Calculated properties

Crystal  Space group  Case  Theory  Remark  Result  experimental value
ordered Sn₀.₅Ge₀.₅  P6₃mc, No. 186  -  MS2  doubtful: it includes the strain energy of another functional's geometry  formation enthalpy 0.05 eV per atom  -
rock-salt strontium oxide  Fm3̄m, No. 225  -  DFT (PBEsol)  -  energy per atom referenced to the P63/mmc structure -81.17 meV atom⁻¹  -
w-aluminum nitride  -  +2.4% [112̄0] uniaxial strain, lateral dimensions fixed  DFT (PBE)  -  calculated bandgap energy 3.90 eV  unstrained AlN (2H, P63mc): band gap = 6.2 eV (direct)
ZnInAlO₄  Imma, No. 74  strained +2.25% in shear between [100] and [001]  DFT (PBE)  -  energy relative to the unstrained structure 1.742 meV atom⁻¹; shear component of the stress tensor 2.156 GPa  -
pyrochlore Y₂Mn₂O₇  -  -1% biaxial strain parallel to (110)  SevenNet-0 (machine-learned potential)  -  energy relative to the unstrained structure 2.426 meV atom⁻¹; mean biaxial stress (tension positive) -3.404 GPa  -
BiAsSe2Te  -  sheet, +1% biaxial strain in its plane  HSE03  doubtful  valence band maximum below the vacuum level 6.19 eV  -
MgW₂  Fd3̄m, No. 227  -  PET-OMAD-S (machine-learned potential)  -  formation enthalpy 0.50 eV per atom  -
Al₃NSb₂  P3m1, No. 156  -2.4% biaxial strain parallel to (0001)  DFT (PBE)  -  (0001) out-of-plane strain 1.608 %  -
cubic CsCdCl3  Pm-3m  -  PET-OMAD-S (machine-learned potential)  without LO-TO splitting  highest phonon wavenumber at q = 0 (without LO–TO splitting) 234 1/cm  -
PtNiGe₂  Pmc2₁, No. 26  +1.2% strain applied along the [010] axis  DFT (PBEsol)  -  density of states within about 0.2 eV of the Fermi energy 0.289 states/eV per atom; energy relative to the unstrained structure 0.884 meV atom⁻¹; axial stress under uniaxial loading (tensile positive) 1.681 GPa  -
Ge₃Si₁₁  Imm2, No. 44  +1.5% strain applied along the [100] axis  DFT (PBEsol)  -  distance from Si to its farthest first-shell neighbor 2.403 Å; average transverse strain -0.321 %  -
LaPIn₂O₆  P3̄m1, No. 164  -  DFT (PBEsol)  -  electron effective mass 1.41 m₀  -
Ga4AlP2As3  R3m  -0.75% biaxial strain in the (0001) plane  DFT (PBE)  -  calculated bandgap energy 1.00 eV  -
ordered AlP₀.₆As₀.₄  I4̄m2, No. 119  -0.75% biaxial strain parallel to (110)  DFT (PBEsol)  -  static dielectric constant κ 10.9  -
In₆Te₂Se₃S  Cm, No. 8  -3% biaxial strain parallel to (010)  PBE+D3(BJ)  -  V/N 29.7 Å³/atom  -
NaBiSn₂O₆  P4mm, No. 99  at p = 1.5 GPa  r2SCAN meta-GGA  -  calculated bandgap energy 2.19 eV  -
Al₆N₃PAs₂  Cm, No. 8  -3% strain applied along the [001] axis  PET-OMAD-S (machine-learned potential)  -  energy relative to the unstrained structure 5.558 meV atom⁻¹; axial stress under uniaxial loading (tensile positive) -3.804 GPa  -
LiSnBi  F4̄3m, No. 216  -  DFT (PBEsol)  -  lowest zone-center optical phonon frequency (negative if imaginary) 98.80 1/cm  -
Cd₃SeTe₂  Cm, No. 8  39% unlike-species pairs, Cm ordering  PW91  -  calculated bandgap energy 0.54 eV  -
CsSnI₂Br  P4/mmm, No. 123  P4/mmm atomic arrangement  DFT (PBE)  doubtful: the gap is so narrow that the bands may be crossed or inverted  calculated bandgap energy 0.12 eV  CsSnI2Br (phase not stated): optical gap = 1.37 eV (Tauc plot)
SnPbGeSi₃N₈  Pm, No. 6  +2% biaxial strain parallel to (001)  DFT (PBE)  doubtful  directionally averaged hole effective mass (harmonic mean) 1.990 m₀  -
SnPbZrTiO₆  Imm2, No. 44  -1.2% biaxial strain parallel to (001)  r2SCAN meta-GGA  -  directionally averaged hole effective mass (harmonic mean) 0.619 m₀; energy relative to the unstrained structure 1.271 meV atom⁻¹; mean biaxial stress (tension positive) -1.224 GPa  -
ordered AlP₀.₅As₀.₂₅Sb₀.₂₅  P4̄2m, No. 111  -  GFN1-xTB (tight binding)  -  V/N 22.2 Å³/atom  -
Hg2SeTe  P3m1  on the lattice of Cd2SeTe  PBEsol0  doubtful: the k-mesh, or the interpolation on it, may be too coarse  calculated bandgap energy 0.63 eV  -
LaRh3  R-3m  -  DFT (PBEsol)  -  a-axis lattice constant 5.274 Å; lattice parameter c 26.31 Å; mass density 10.55 g/cm³; avg. NN distance rNN 2.726 Å; smallest first-neighbour distance of rhodium 2.607 Å; distance from Rh to its farthest first-shell neighbor 2.716 Å  a = 5.326, c = 26.46 Å (diffraction)
Cs2AuSbI6  P4/mmm  -  DFT (PBEsol)  -  V/N 41.1 Å³/atom  -
manganese selenide  P6₃/mmc, No. 194  in the MnTe lattice  DFT (PBE)  -  electronic density of states at the Fermi level N(EF) 0.766 states/eV per atom; mean Fermi speed 3.089 10⁵ m/s; DOS spin polarization near EF 28.91 %; largest on-site spin moment 4.209 μ_B  -
WO3  Pm-3m  -0.75% biaxial strain in the (001) plane  PET-OMat-S (machine-learned potential)  -  energy relative to the unstrained structure 3.209 meV atom⁻¹; mean biaxial stress (tension positive) -4.860 GPa  -
SnGeSi2O8  C2  -  DFT (PBE)  -  formation enthalpy -2.06 eV per atom  -
MoRuN2  P63/mmc  -  r2SCAN meta-GGA  -  V/N 9.9 Å³/atom  -
PdAuZn₂Ge₂  R3m, No. 160  -  DFT (PBEsol)  -  V/N 17.8 Å³/atom  -
ScNbNi₂  Pm, No. 6  +3% strain applied along the [001] axis  DFT (PBE)  -  V/N 15.5 Å³/atom  -